## PbCO3 (#160)
r2SCAN+rVV10 results
enthalpy of formation: -1.5 eV per atom
measured: PbCO3 (cerussite, Pnma): formation enthalpy = -167.6 kcal/mol (298 K)

## In2Be2Te5 (#5)
r2SCAN meta-GGA results
enthalpy of formation: -0.4 eV per atom

## Bi2InLiCs2 (#72)
r2SCAN+rVV10 results
enthalpy of formation: -0.6 eV per atom

## AuOBr (C2/c)
r2SCAN+D4 results
enthalpy of formation: -0.1 eV per atom

## Au2Ba (#191)
r2SCAN+rVV10 results
enthalpy of formation: -0.8 eV per atom

## Li2RuSi (R-3m)
r2SCAN meta-GGA results
maximum phonon frequency ω_max at the Gamma point (no NAC): 491 cm-1
minimum optical vibrational frequency: 148 cm-1
phonon ω_rms: 338 cm-1

## PbSeO4 (#88)
r2SCAN meta-GGA results
mean atomic volume: 14 Å^3/atom
measured: PbSeO4 (Pnma): volume = 14.37 Å³/atom (diffraction)

## Nb5Se2S2 (#12)
r2SCAN meta-GGA results
density ρ: 7.03 g cm⁻³
energy above the lowest-energy combination of other phases: 8 meV per atom
E_coh: 5.71 eV per atom
DOS at the Fermi level: 0.52 per eV per atom

## CdAcSb (#194)
r2SCAN meta-GGA results
solar absorptance αs (flat surface): 42 %
localised surface plasmon Q factor (−ε1/ε2) for 555 nm light: 0.37
spectral reflectance at 555 nm: 54 %
visible light transmittance of a film 10 nm thick: 38 %
variation of reflectance R with polarisation at 555 nm: 17 points

## Na9H4F5 (Pmmn)
HSE06+D3 results
mean atomic volume: 12 Å^3/atom

## BaThN2 (P63/mmc)
an independent-particle absorption spectrum (r2SCAN+rVV10, shifted to HSE06's gap) results
IPA optical dielectric constant: 7.29
long-wavelength birefringence in the independent-particle approximation: 0.010
static refractive index in the independent-particle approximation: 2.70
variation of the optical absorption onset with polarisation: 0.15 eV
calculated absorption onset offset E_onset − Eg: 0.31 eV

## BeHgGeSe4 (#82)
derived from HSE06 and from r2SCAN's bands with HSE06's correction to the gap (with spin-orbit coupling) results
calculated band gap including spin-orbit coupling: 1.63 eV

## HfCrKS4 (#10)
HSE06 hybrid DFT results
calculated minimum direct band gap: 2.22 eV

## B33 NiZr (#63)
r2SCAN meta-GGA results
mean atomic volume: 17 Å^3/atom
measured: volume = 16.65 Å³/atom (diffraction)

## ScLi3Sb2 (#164)
r2SCAN meta-GGA results
total magnetic moment per atom: 0.0 Bohr magnetons per atom

## CClF3 (#36)
rev-vdW-DF2 results
mean atomic volume: 17 Å^3/atom

## alpha-NaFeO2 (R-3m)
r2SCAN+U, averaged at 300 K results
mean hole effective mass mh*: 3.09 m0

## Pd2Y3Si3 (#63)
r2SCAN meta-GGA results
total magnetic moment per atom: 0.0 Bohr magnetons per atom

## KRbO (#189)
r2SCAN+rVV10 results
enthalpy of formation: -1.2 eV per atom

## In3Y4Lu (#162)
r2SCAN meta-GGA results
mean atomic volume: 29 Å^3/atom

## HgO2 (#12)
rev-vdW-DF2 results
total magnetic moment per atom: 0.0 Bohr magnetons per atom

## RbI3 (#12)
rev-vdW-DF2 results
calculated band gap Eg: 1.0 eV

## ZrInS2 (#164)
r2SCAN meta-GGA results
minimum ħω_p over polarizations: 2.56 eV
solar absorptance αs (flat surface): 57 %
localised surface plasmon Q factor (−ε1/ε2) for 633 nm light: 0.00
spectral reflectance at 633 nm: 20 %
visible light transmittance of a film 10 nm thick: 64 %
variation of reflectance R with polarisation at 633 nm: 4 points

## NaBa2Mg2Sb2As (P63/mmc), gap: HSE06, wavelength: 589, thickness: 50
an independent-particle absorption spectrum (r2SCAN, shifted to HSE06's gap) results
calculated absorption onset offset E_onset − Eg: 0.54 eV
n(589 nm): 3.66
589 nm birefringence: 0.307